Calculated properties

With MACE-MPA-0 (machine-learned potential), we obtain for Ag3PO4 in P-43m a V/N of 15.0 Å³ per atom. In the lab, Ag3PO4 (P-43n) shows a volume of 13.68 Å³/atom (diffraction).
Calculations on ordered PtSe<sub>1.8</sub>Te<sub>0.2</sub> in Cm (-1.2% uniaxial strain along [001]) with rev-vdW-DF2 yield a V/N of 21.0 Å³ per atom.
Calculations on Ca2RuO4 in Cmce (at 16 GPa) with MACE-MPA-0 (machine-learned potential) yield a V/N of 11.7 Å³ per atom. As measured, Ca2RuO4 (Pbca) at ambient pressure has a volume of 12.69 Å³/atom (diffraction).
With vdW-DF3-opt2, we obtain for MgCd<sub>2</sub>ZnTe<sub>4</sub> in Pmm2 a V/N of 33.1 Å³ per atom.
With PET-OMAD-S (machine-learned potential), we obtain for Sc<sub>4</sub>GeSe<sub>3</sub> in Fmmm a V/N of 19.8 Å³ per atom.
With DFT-r2SCAN, we obtain for TiVN<sub>2</sub> in R-3m (-1.2% uniaxial strain along [11-20]) a V/N of 9.0 Å³ per atom.
With DFT-PBEsol, we obtain for GdHO2 in P21/m a V/N of 11.3 Å³ per atom.
With SCAN, we obtain for wolframite-type MgWO4 in P2/c (-1.5% uniaxial strain along [010]) a V/N of 10.8 Å³ per atom. In the lab, unstrained MgWO4 (P2/c) shows a volume of 10.98 Å³/atom (diffraction).
Calculations on Ba2Pt2Pd2P3 in I-4m2 with OFR2 yield a V/N of 19.9 Å³ per atom.
With DFT-PBEsol, we obtain for Ag<sub>2</sub>CdCa<sub>3</sub>Ga<sub>2</sub>S<sub>8</sub> in P1 (at 8 GPa) a V/N of 18.6 Å³ per atom.
Calculations on Sr2MgTe3 in P-3m1 (P3m1 order with 33% unlike pairs) with DFT-HSE06 yield a V/N of 33.4 Å³ per atom.
Calculations on AgCuCdSiTe<sub>4</sub> in I-4 (+0.8% biaxial strain in the (001) plane) with DFT-r2SCAN yield a V/N of 29.8 Å³ per atom.
With DFT-PBEsol, we obtain for Ruddlesden-Popper barium orthostannate in I4/mmm (at 3 GPa) a V/N of 15.8 Å³ per atom. When Ba2SnO4 (I4/mmm) at ambient pressure is measured, the volume is 16.17 Å³/atom (diffraction).
Calculations on VCu in P4/mmm with PET-OMat-S (machine-learned potential) yield a V/N of 12.6 Å³ per atom.
Calculations on gallium oxide (Ga<sub>2</sub>O<sub>3</sub>) in Pnma (+1.5% uniaxial strain along [100]) with rev-vdW-DF2 yield a V/N of 11.7 Å³ per atom. Experimentally, unstrained Ga2O3 (C2/m) has a volume of 10.44 Å³/atom (273 K, diffraction).
Calculations on ScHfGa in P4/nmm with PET-MAD-S 1.6 (machine-learned potential) yield a V/N of 21.2 Å³ per atom.
With DFT-r2SCAN, we obtain for willemite-II silicon nitride (+1% biaxial strain in the (001) plane) a V/N of 9.6 Å³ per atom. As measured, unstrained Si3N4 (P63/m) has a volume of 10.40 Å³/atom (295 K, diffraction).
With DFT-r2SCAN, we obtain for As<sub>4</sub>N<sub>6</sub>O in Pnnm a V/N of 15.9 Å³ per atom.
Calculations on FeCoNi<sub>6</sub> in Cmcm with MACE-MPA-0 (machine-learned potential) yield a V/N of 11.1 Å³ per atom.
Calculations on TiRuIr2 in P4/mmm with DFT-r2SCAN yield a V/N of 14.3 Å³ per atom.
With MACE-MPA-0+D3(BJ) (machine-learned potential), we obtain for BaAg<sub>2</sub>SiS<sub>3</sub>Se in Cmm2 a V/N of 22.9 Å³ per atom.
With PBE+U, we obtain for Ca2Eu2Ni3B5 in C2/m a V/N of 18.5 Å³ per atom.
Calculations on Ag2F3 in R-3c (started as R-3) with PET-MAD-S 1.6 (machine-learned potential) yield a V/N of 14.5 Å³ per atom.
Calculations on Fe<sub>5</sub>Ge<sub>2</sub> in Ibam (+1% biaxial strain in the (001) plane) with SevenNet-0 (machine-learned potential) yield a V/N of 12.7 Å³ per atom.
With PET-OMat-S (machine-learned potential), we obtain for Co<sub>3</sub>Au<sub>2</sub>AgPb<sub>2</sub> in Amm2 a V/N of 18.9 Å³ per atom.
With DFT-PBEsol, we obtain for Cu<sub>2</sub>ZnGeTe<sub>4</sub> in Ama2 (-0.75% uniaxial strain along [010]) a V/N of 26.6 Å³ per atom.
Calculations on Lu<sub>2</sub>O<sub>2</sub>Cl<sub>5</sub> in Cmmm with LDA+U yield a V/N of 22.5 Å³ per atom.
With SevenNet-l3i5 (machine-learned potential), we obtain for Fe<sub>5</sub>B<sub>2</sub>Si in I4/mcm a V/N of 9.8 Å³ per atom.
With DFT-HSE06, we obtain for B2Al4As5P in P3m1 a V/N of 19.3 Å³ per atom.
Calculations on Ag<sub>9</sub>Cu<sub>3</sub>Sn<sub>4</sub> in Pm (-4.5% biaxial strain in the (010) plane) with DFT-r2SCAN yield a V/N of 17.1 Å³ per atom.
Calculations on β-tin silicon in I4<sub>1</sub>/amd with MACE-MPA-0 (machine-learned potential) yield a V/N of 15.2 Å³ per atom. In experiments on Si (Fd-3m), the volume is 20.02 Å³/atom (diffraction).
With rVV10, we obtain for V<sub>2</sub>TiReS<sub>8</sub> in Pmm2 (Pmm2 order with 57% unlike pairs) a V/N of 18.2 Å³ per atom.